Calculated properties

CsHoZnTe3 (Cmcm), on the r2SCAN+rVV10 structure
functional: G0W0@PBE
remark: 4f levels left out
calculated least direct gap: 2.49 eV
measured: band gap = 2.12 eV (orthorhombic, approximate)

alpha-hexaboron monoxide
functional: SCAN
lattice constant a: 5.361 Å
lattice constant c: 12.256 Å
measured: a = 5.386, c = 12.319 Å (diffraction)

BaMn₂P₂ (I4/mmm)
functional: RPBE
lattice constant a: 4.021 Å
lattice constant c: 13.063 Å
measured: a = 4.038, c = 13.065 Å (ThCr2Si2-type tetragonal, 300 K, powder XRD)

rock-salt RbBr (Fm-3m)
functional: PBEsol
calculated band gap: 4.22 eV
measured: band gap = 7.4 eV (rocksalt)

ZnCo2O4 (Fd-3m)
functional: r2SCAN
remark: the highest polar mode's
TO phonon at Γ: 665 cm⁻¹

rutile tin(IV) oxide
functional: r2SCAN+rVV10
remark: the highest polar mode's
TO phonon at Γ: 608 cm⁻¹

CsDyCdSe3 (Cmcm)
functional: PBE0
remark: 4f levels left out
calculated band gap: 3.73 eV
measured: band gap = 2.51 eV (single crystal, (001) face)

Re₂C (P6₃/mmc)
functional: LDA
bulk modulus: 446 GPa
measured: bulk modulus = 405 GPa (powder XRD under compression)

GdCd4O(BO3)3 (Cm)
functional: PBE+D3
remark: in its own antiferromagnetic order
net moment: 0.00 μB per atom

orthorhombic LuFeO3 (Pnma)
functional: r2SCAN
energy of formation: -2.78 eV per atom

bismuthinite (Bi2S3) (Pnma)
functional: r2SCANh
elastic constant C33: 57.3 GPa
elastic constant C44: 29.9 GPa
elastic constant C66: 2.8 GPa

pyrite-type SiAs2 (Pa-3)
functional: AM05
lattice constant a: 6.010 Å
measured: a = 6.023 Å (diffraction)

spinel ZnSc₂S₄
functional: r2SCAN
lattice constant a: 10.497 Å
measured: a = 10.483 Å (spinel)

half-Heusler HfNiSn (F-43m)
functional: rev-vdW-DF2
elastic constant C33: 250 GPa
elastic constant C44: 74.8 GPa
elastic constant C66: 74.8 GPa

BiTaO₄ (bismuth orthotantalate) (Pnna), at the r2SCAN+rVV10 geometry
functional: r2SCAN
electronic permittivity: 5.41

Mg₁₀Si₃O₁₄(OH)₄ (Pnn2)
functional: LAK
isotropic shear modulus: 102 GPa
isotropic Young's modulus: 250 GPa
isotropic Poisson's ratio: 0.231
elastic constant C11: 286 GPa
elastic constant C12: 69.3 GPa
elastic constant C13: 98.2 GPa
measured: Mg10Si3O14(OH)4 (superhydrous B, Pnnm): shear modulus = 96.99 GPa (Hill average of single-crystal elastic constants), Poisson's ratio = 0.24 (Hill average of single-crystal elastic constants)

Bi₇O₅F₁₁ (C2), at the r²SCAN equilibrium geometry
functional: mBJ
calculated band gap: 5.37 eV
measured: band gap = 4.05 eV (UV-vis diffuse reflectance)

Zr₂Ag (I4/mmm)
functional: MACE-MPA-0 (a learned potential that was trained on PBE), at its own relaxed structure and not DFT's
volume: 21.5 Å³ per atom
measured: volume = 21.08 Å³/atom (diffraction)

A15 V₃Ir
functional: revPBE+D3
longitudinal speed of sound: 6.43 km/s
transverse speed of sound: 3.58 km/s
Debye temperature: 502 K
measured: Debye temperature = 460 K (calorimetric, specific heat)

Tl₂Te₃ (dithallium tritelluride) (Cc)
functional: PBE0
volume: 37.2 Å³ per atom
measured: volume = 32.91 Å³/atom (diffraction)

half-Heusler HfPdSn (F4̄3m)
functional: revPBE
energy of formation: -0.68 eV per atom

GdFeO3 (Pnma)
functional: r2SCAN
energy of formation: -2.77 eV per atom
measured: formation enthalpy = -1360 kJ/mol (298.15 K, solid-state electrochemical cells and DSC)

β-AgI (P63mc)
functional: LAK
elastic constant C33: 38.7 GPa
elastic constant C44: 4.7 GPa
elastic constant C66: 4.8 GPa
measured: C33 = 35.4 GPa (β, single crystal, 298 K, constant electric field), C44 = 3.73 GPa (295 K), C66 = 3.99 GPa (wurtzite, 298 K)

scheelite-type PbWO4 (I41/a)
functional: PBE
elastic constant C33: 85.4 GPa
elastic constant C44: 21.8 GPa
elastic constant C66: 33.1 GPa